First-principles data

When the point defect Zr_Gd in GdH2O2Cl (space group P21/m, no. 11) (1 in 4) is calculated with DD-PBE0 (remark: doubtful: the result may owe much to the strain of another method's geometry), the calculated widest band gap in the vicinity of the Fermi level is 4.385 eV and the calculated occupied-unoccupied gap is 2.503 eV.

In experiments on undoped Sr2TiO4 (I4/mmm), the band gap is 3.52 eV (powder, 295 K, diffuse reflectance). When the point defect Se_O (next to 1 Ti) in K2NiF4-type Sr2TiO4 (12.5% Se) is calculated with HISS, the calculated widest band gap in the vicinity of the Fermi level is 3.784 eV and the calculated occupied-unoccupied gap is 3.784 eV.

We ran HSE06 on the point defect In_Pb (6-fold site) in ordered PbS0.5Te0.5 (space group Pmc21, no. 26) (1 in 16) and found that its calculated widest band gap in the vicinity of the Fermi level is 0.409 eV and its calculated occupied-unoccupied gap is 0.000 eV.

When TiSn3S7Se (space group R3m, no. 160) is calculated with PBEsol, the calculated widest band gap in the vicinity of the Fermi level is 0.312 eV and the calculated occupied-unoccupied gap is 0.312 eV.

When a neutral O vacancy in KAgO2 (space group Pmmm) (32-atom cell) is calculated with r2SCAN, the calculated widest band gap in the vicinity of the Fermi level is 0.720 eV and the calculated occupied-unoccupied gap is 0.720 eV.

When Cs2AlF5 (space group P4/mmm, no. 123) is calculated with HSE06, the calculated widest band gap in the vicinity of the Fermi level is 7.715 eV and the calculated occupied-unoccupied gap is 7.715 eV.

We ran LDA on ordered Ge0.375Si0.625 (space group P-4m2, no. 115) and found that its calculated widest band gap in the vicinity of the Fermi level is 0.396 eV and its calculated occupied-unoccupied gap is 0.396 eV.

Experiment gives undoped BAs (zincblende, F-43m) a band gap of 1.82 eV. When Zn substituting for B in cubic BAs (space group F-43m) (1 in 16) is calculated with PBEsol, the calculated widest band gap in the vicinity of the Fermi level is 0.888 eV and the calculated occupied-unoccupied gap is 0.000 eV.

When Cs2PdH4 (space group P42/mnm) is calculated with HSE06, the calculated widest band gap in the vicinity of the Fermi level is 4.173 eV and the calculated occupied-unoccupied gap is 4.173 eV.

In the lab, undoped NaAuI4O12 (P1) shows a band gap of 2.6 eV. We ran HSE06 on the point defect Si_I (site 2 of 4) in NaAuI4O12 (space group P1, no. 1) (1 in 8) and found that its calculated widest band gap in the vicinity of the Fermi level is 1.652 eV, its calculated occupied-unoccupied gap is 1.652 eV, its net magnetic moment of the simulation cell (spin only) is 1 Bohr magnetons and its maximum atom-resolved spin moment is 0.273 Bohr magnetons.

We ran AM05 on rhombohedral KNbO3 (space group R3m) and found that its calculated widest band gap in the vicinity of the Fermi level is 2.045 eV and its calculated occupied-unoccupied gap is 2.045 eV.

We ran HSE06 on GaAlBN3 (space group Cc) and found that its calculated widest band gap in the vicinity of the Fermi level is 5.322 eV and its calculated occupied-unoccupied gap is 5.322 eV.

We ran PBEsol on the point defect As_Al[0] (next to 2 As and 2 Sb) in ordered In0.25Al0.75As0.75Sb0.25 (space group C2, no. 5) (48-atom cell) and found that its calculated widest band gap in the vicinity of the Fermi level is 0.329 eV and its calculated occupied-unoccupied gap is 0.000 eV.

As measured, BaIn2O4 (monoclinic, P21/c) has a band gap of 2.8 eV (powder, diffuse reflectance). When BaIn2O4 (space group P21/m, no. 11) is calculated with PBE0, the calculated widest band gap in the vicinity of the Fermi level is 4.416 eV and the calculated occupied-unoccupied gap is 4.416 eV.

We ran LDA on the point defect Fe_Cr[0] in KFeCr2O8 (space group C2/m, no. 12) (36-atom cell) (remark: not the ground state; doubtful: the moment doesn't fit the electron count, so bands are partly filled on this k-mesh) and found that its calculated widest band gap in the vicinity of the Fermi level is 0.265 eV and its calculated occupied-unoccupied gap is 0.000 eV.

When Zn substituting for B (site 2 of 2) in Al4B3As7 (space group Imm2) (1 in 6) is calculated with r2SCAN+D3(BJ)-ATM, the calculated widest band gap in the vicinity of the Fermi level is 0.907 eV and the calculated occupied-unoccupied gap is 0.000 eV.